DFT results

Ga3AlSbAs3 (Pm) | MACE-MPA-0 (machine-learned potential) | volume 25.1 Å³ per atom
TiNbMoSi6 (P2) | PBEsol | density of states within about 0.2 eV of the Fermi level 0.334 states/eV per atom | shear modulus (Hill average) 149.5 GPa | Young's modulus (Hill average) 353.7 GPa | Poisson's ratio (Hill average) 0.183 | longitudinal speed of sound in a polycrystal 8.431 km/s | transverse speed of sound in a polycrystal 5.252 km/s
ZrZnAg2 (I-4m2) | optB88-vdW | density of states within about 0.2 eV of the Fermi level 0.415 states/eV per atom | mean Fermi velocity 4.524 10⁵ m/s
In3AlP4 (I-42m), on the lattice of In3AlAs4 | r2SCAN+D3(BJ)-ATM | computed band gap 1.08 eV; vs experiment: In3AlP4 (alloy, P63mc): band gap = 2.05 eV (nanostructure, 300 K, cathodoluminescence)
VCr2Rh9 (P-3m1) | PBEsol+SOC | magnetic moment 0.22 μB per atom
NbW3VC5 (P3m1) | PBEsol | phonon-limited resistivity at 300 K 43.9 μΩ cm
Sr2MgIn3 (Cm) | AM05 | density of states within about 0.4 eV of the Fermi level 0.439 states/eV per atom
Co2FeAl (Fm-3m), -2% biaxial strain in the (001) plane | LDA (VWN) | magnetic moment 1.20 μB per atom; vs experiment: unstrained Co2FeAl (Fm-3m): saturation moment per atom = 1.38 μB